First-principles data

CaMgSi [P-6m2] by DFT-PBEsol -> a-axis lattice constant 4.574 angstrom, lattice constant c 3.777 angstrom, mass density 2.244 g/cm^3, ⟨dNN⟩ 2.842 angstrom, separation of the closest pair of atoms 2.641 angstrom
ordered Sc0.5In0.5N [Pm], neutral Va(Sc) (site 2 of 3), relative to the pure elements, supercell of 24 atoms by DFT-PBEsol (remark: doubtful: it relaxed to a cell whose proportions differ from the given one's by over 8%) -> formation enthalpy 9.23 eV
In2 Lu3 N5 [C2/m], neutral Va(N) (site 3 of 3), relative to the pure elements, supercell of 30 atoms by DFT (LDA) (remark: doubtful) -> formation enthalpy 3.39 eV
ScAg2, (001) film, about 14 Å thick by DFT-PBE -> a-axis lattice constant 3.568 angstrom, ⟨dNN⟩ 2.932 angstrom, out-of-plane distance between the outermost atoms 12.02 angstrom
ordered Hf0.5Zr0.5N [P-3m1], neutral Va(Hf), supercell size: 32 atoms by WC -> electronic density of states near the Fermi level (within about 0.4 eV) 0.271 states/eV per atom
face-centered cubic gold, (110) surface plane, 13.2 Å thick layer by DFT-PBEsol -> electron work function 5.08 eV [measured: work function = 5.39 eV (fcc, (2x1) missing-row reconstructed surface, (110) face, Kelvin probe force microscopy)]
Nb1 O6 Pb2 Ti1 [Pmm2] by DFT-PBEsol -> a-axis lattice constant 3.985 angstrom, unit cell dimension b 7.975 angstrom, lattice constant c 3.985 angstrom, mass density 8.537 g/cm^3, ⟨dNN⟩ 2.101 angstrom, mean Nb–neighbor distance (6 nearest neighbors) 2.000 angstrom
Pd1 Pt4 [C2/m], (100) surface plane, 4.0 Å thick layer by DFT-PBEsol -> ⟨dNN⟩ 2.675 angstrom, film thickness t from the outermost nuclear positions 2.603 angstrom, separation of the closest pair of atoms 2.672 angstrom
Co1 Mo1 Ti1 [Ima2], (010) surface plane, 8.8 Å thick layer by EAM (force field) -> γ_surf 2.07 J/m^2
ordered Ge0.9Si0.1 [I-4m2] by DFT-PBEsol -> a-axis lattice constant 3.990 angstrom, lattice constant c 28.25 angstrom
Ba2 O3 Pd1 [Immm], (010) surface plane, 4.1 Å thick layer by DFT-PBE -> γ_surf 0.64 J/m^2
TiO2(B) [C2/m], (001) surface, 18.8 Å film by DFT (r2SCAN) -> γ_surf 0.63 J/m^2 [measured: TiO2 (rutile, P42/mnm): mean surface energy = 2.2 J/m² (calorimetry)]
Ba2 O6 Sn1 Ti1 [P4/mmm] by hybrid DFT (HSE06) -> calculated band-gap energy 3.17 eV
B2PN [P-4m2] by DFT (LDA) -> single-crystal elastic constant C13 123.6 GPa, single-crystal elastic constant C33 524.7 GPa, single-crystal elastic constant C44 257.8 GPa, VRH Poisson's ratio 0.147, empirical-model Hv 33.61 GPa
ordered SnS0.5Se0.5 [R-3m], Cl(Se), 25% Cl doping by DFT-PBEsol -> a-axis lattice constant 4.132 angstrom, lattice constant c 20.48 angstrom, average bond length at the dopant site (6 nearest neighbors) 3.023 angstrom, lattice volume change on a per-atom basis 1.019 %
WRe, (010) film, about 9 Å thick ({110} on the underlying cubic axes), with Mn for the outermost Re by DFT-PBE -> net spin moment 0.69 μ_B/atom
thortveitite-type Cd2As2O7 [C2/m], (110) surface, 11.1 Å film by DFT-PBE -> γ_surf 0.35 J/m^2
ordered ZnS0.5Se0.5 [R3m] by PET-MAD-S 1.6 (machine-learned potential) -> V/N 21.1 Å3/atom
Zr2N [P42/mnm], Nb substituting for Zr, 25% Nb by DFT-PBEsol -> electronic density of states near the Fermi level (within about 0.4 eV) 0.474 states/eV per atom
GeSi3C3Sn [P3m1], (11-20) surface, 8.5 Å film by DFT-PBE -> γ_surf 0.87 J/m^2
ordered MgIn2Sb0.75As0.25 [Cm] by DFT-PBEsol (remark: doubtful: the cell and its end members may not have kept one structure) -> mixing energy relative to MgIn2Sb and MgIn2As in the Cm structure 3.750 meV/atom
Pd1 Pt1 Te4 [P21/c] by r2SCAN+rVV10 -> calculated gap between the highest occupied and lowest unoccupied levels 0.000 eV
Cr2Tl [I4/mmm] by DFT (r2SCAN) -> electronic density of states near the Fermi level (within about 0.2 eV) 0.785 states/eV per atom, Fermi velocity averaged over the Fermi surface 3.504 10⁵ m/s
ordered WS1.5Se0.5 [Pmm2], Sb(W) (site 1 of 4), 12.5% Sb doping by PBE+D3(BJ) (remark: doubtful) -> net spin magnetic moment per cell 0.184 μ_B, highest spin moment of any atom 0.036 μ_B
famatinite Cu3SbS4, W(Sb), 1 out of 4 by BLYP (remark: doubtful: it includes the strain energy of another functional's geometry) -> substitution energy -1.42 eV
C1 Ge1 Si2 [P3m1], neutral Va(Ge), relative to the pure elements, supercell of 36 atoms by PBEsol+D3(BJ) (remark: doubtful: it includes the strain energy of another functional's geometry) -> formation enthalpy -0.97 eV
Bi1 Sb1 Se1 Te2 [P1], Pb(Bi) (next to 1 Se and 5 Te), 1 out of 6 by DFT (LDA) (remark: doubtful: it includes the strain energy of another functional's geometry) -> substitution energy 0.01 eV
CdO (cadmium oxide), (001) slab, film thickness ~12 Å by DFT-PBEsol -> a-axis lattice constant 3.314 angstrom, ⟨dNN⟩ 2.343 angstrom, out-of-plane distance between the outermost atoms 9.447 angstrom
Ge1 Hf1 N4 Si1 [P21/m] by DFT-PBEsol -> directional harmonic mean hole mass ⟨1/mh*⟩⁻¹ 1.574 m0
RuCuAl4 [P4/mmm], neutral Ru vacancy, 24-atom cell by DFT-PBE -> average outward displacement of the defect's nearest neighbors -0.056 angstrom, maximum host-atom displacement 0.061 angstrom
vacancy-ordered double perovskite rubidium hexachlorotitanate, (111) surface plane, 17.7 Å thick layer by DFT-PBE -> ionization energy 6.71 eV
ordered In0.4Ga0.2Al0.4Sb [Imm2] by PET-OMat-S (machine-learned potential) -> E_form -0.12 eV/atom